We ran r²SCAN+rVV10 on beta-SnSe (Cmcm) and found that its average volume per atom is 26.4 A^3/atom. Experiment gives SnSe (Fm-3m) a volume of 27.27 Å³/atom (diffraction).
When trigonal Nd2TeS2 (P-3m1, No. 164) is calculated with HSE06 (remark: 4f levels left out), the calculated direct band gap is 2.78 eV and the calculated band gap in the presence of spin-orbit coupling is 2.27 eV.
We ran r2SCAN on Ag2CdSiSe2S2 (C2) and found that its theoretical density is 5.04 g/cm³, its formation energy with respect to competing phases is 33 meV/atom and its cohesive energy (E_coh) is 3.30 eV/atom.
We ran HSE06 on orthorhombic calcium hafnate and found that its calculated direct band gap is 6.15 eV and its calculated band gap in the presence of spin-orbit coupling is 6.09 eV.
When a (110) slab of orthorhombic AlCu2Ni2La (Cmmm, No. 65) is calculated with RPBE, the RPBE adsorption energy of H is -0.70 eV, the RPBE adsorption energy of S is -2.54 eV and the RPBE adsorption energy difference E_ads(H) − E_ads(S) is 1.85 eV.
When the (103) surface of GdAl4 (Imma) is calculated with r2SCAN, the surface energy γ is 1.26 J/m^2.
When a (111) slab of L12 hafnium trialuminide (slab: large) is calculated with RPBE, the RPBE adsorption energy of H is -0.153 eV.
When orthorhombic Y5Sb4Te (Immm, No. 71) is calculated with r2SCAN, the bulk modulus B0 is 64 GPa.